{"formula": "GaAl5As6", "sg": "Cm", "xc": "GGA-PBE", "calculated band-gap energy [eV]": 1.1}
{"formula": "Y2TeO6 (10-11) surface", "sg": "R-3", "case": "9.8-Å-thick slab", "xc": "GGA-PBE", "calculated band-gap energy [eV]": 2.8}
{"formula": "TiTaC2", "sg": "P4/mmm", "xc": "GGA-PBE", "calculated band-gap energy [eV]": 0.0}
{"formula": "TlIn2P3", "sg": "P3m1", "xc": "GGA-PBEsol", "calculated band-gap energy [eV]": 0.0}
{"formula": "CsKZnS2O6", "sg": "R3m", "xc": "mBJ", "calculated band-gap energy [eV]": 6.8}
{"formula": "rock-salt PbTe (001) surface", "case": "9.7-Å-thick slab", "measured": "bulk PbTe (Fm-3m): band gap = 0.29 eV (powder, diffuse reflectance)", "xc": "HSE06 hybrid DFT", "calculated band-gap energy [eV]": 1.2}
{"formula": "Ge3Si2C", "sg": "Cm", "xc": "r2SCAN meta-GGA", "calculated band-gap energy [eV]": 0.0}
{"formula": "InAlP2 (100) surface", "sg": "Pmn21", "case": "8.0-Å-thick slab", "measured": "In0.5Al0.5P (zincblende random alloy, F-43m): smallest direct gap = 2.6 eV (film, low-temperature optical absorption)", "xc": "GGA-PBE", "calculated band-gap energy [eV]": 1.9}
{"formula": "Mg4Cd3O7", "sg": "C2/m", "xc": "GGA-PBEsol", "calculated band-gap energy [eV]": 1.0}
{"formula": "In4Se3", "sg": "Pnnm", "case": "(110) surface, 9.3 Å film", "measured": "bulk In4Se3 (orthorhombic, Pnnm): band gap = 0.64 eV (direct)", "xc": "HSE06 hybrid DFT", "remark": "doubtful: the step to a band edge, which was taken from another method's bands, may not hold here", "calculated band-gap energy [eV]": 0.5}
{"formula": "AlGa3Se4", "sg": "P3m1", "xc": "DFT-LDA", "calculated band-gap energy [eV]": 0.9}
{"formula": "sinoite (Si2N2O)", "xc": "PBE0@PBE", "calculated band-gap energy [eV]": 7.3}
{"formula": "SiGe3 (010) surface", "sg": "Imm2", "case": "H-passivated thin film, t = 13.1 Å", "xc": "DFT-LDA", "calculated band-gap energy [eV]": 0.3}
{"formula": "CdSiBi2 (110) surface", "sg": "I-42d", "case": "9.2-Å-thick slab", "xc": "GGA-PBEsol", "calculated band-gap energy [eV]": 0.0}
{"formula": "low cristobalite (SiO2)", "measured": "SiO2 (quartz, P3121): band gap = 9.0 eV (approximate)", "xc": "HSE06@PBE", "calculated band-gap energy [eV]": 7.4}
{"formula": "Ta2O5", "sg": "Cmmm", "case": "(010) surface, 13.1 Å film", "measured": "bulk Ta2O5 (Amm2): band gap = 4.0 eV (powder, diffuse reflectance)", "xc": "AM05", "calculated band-gap energy [eV]": 0.8}
{"formula": "Ga2Al3As3Sb2", "sg": "R3m", "case": "(11-20) surface, 8.3 Å film", "xc": "GGA-PBE", "calculated band-gap energy [eV]": 0.8}
{"formula": "Ta4InTe4Se4 (001) surface", "sg": "F-43m", "case": "5.6-Å-thick slab", "xc": "GGA-PBE", "calculated band-gap energy [eV]": 0.0}
{"formula": "HfZr (11-20) surface", "sg": "P-6m2", "case": "9.5-Å-thick slab", "xc": "MS2", "calculated band-gap energy [eV]": 0.0}
{"formula": "CuAuSn", "case": "thin (001)-oriented layer, around 13 angstroms thick, outermost tin swapped out for lead", "xc": "GGA-PBEsol", "calculated band-gap energy [eV]": 0.0}
{"formula": "6H-ZnS (10-10) surface", "case": "7.7-Å-thick slab", "measured": "bulk ZnS (6H, P63mc): band gap = 3.84 eV", "xc": "r2SCAN meta-GGA", "calculated band-gap energy [eV]": 1.4}
{"formula": "ScN", "case": "thin (001)-oriented layer, around 9 angstroms thick, outermost scandium swapped out for aluminum", "xc": "TPSS", "calculated band-gap energy [eV]": 0.6}
{"formula": "Co2CSe (100) surface", "sg": "Pmn21", "case": "5.6-Å-thick slab", "xc": "AM05", "calculated band-gap energy [eV]": 0.0}
{"formula": "BaMgC2O6", "sg": "R-3m", "case": "(11-20) surface, 10.1 Å film", "xc": "GGA-PBEsol", "calculated band-gap energy [eV]": 3.8}
{"formula": "NbAsO5", "sg": "P4/nmm", "xc": "HSE06@PBE", "calculated band-gap energy [eV]": 5.2}
{"formula": "wurtzite ZnTe (11-20) surface", "sg": "P63mc", "case": "10.7-Å-thick slab", "measured": "ZnTe (P63mc): optical gap = 3.13 eV (nanostructure, 1.5 nm, (11-20) face, UV-Vis absorption)", "xc": "HSE06@PBE", "calculated band-gap energy [eV]": 2.8}
{"formula": "Li2AlGaC2", "sg": "P-4m2", "xc": "GW (G₀W₀@PBE)", "calculated band-gap energy [eV]": 1.4}
{"formula": "Ca8Bi3SbO2", "sg": "Amm2", "xc": "PBE0@PBE", "calculated band-gap energy [eV]": 2.3}
{"formula": "HfTiGe2Te8", "case": "sheet", "xc": "PBEsol0", "calculated band-gap energy [eV]": 1.7}
{"formula": "β-BaZn2P2 (101) surface", "case": "7.6-Å-thick slab", "xc": "optB88-vdW", "calculated band-gap energy [eV]": 0.7}
{"formula": "WSSe", "sg": "R3m", "case": "sheet, 4 layers", "measured": "WSSe (R3m): optical gap = 1.84 eV (film, 1 layer, photoluminescence band centre)", "xc": "SCAN", "calculated band-gap energy [eV]": 0.0}
{"formula": "Cd3SeTe2", "sg": "Imm2", "case": "(010) surface, 20.2 Å film", "xc": "GGA-PBEsol", "calculated band-gap energy [eV]": 0.9}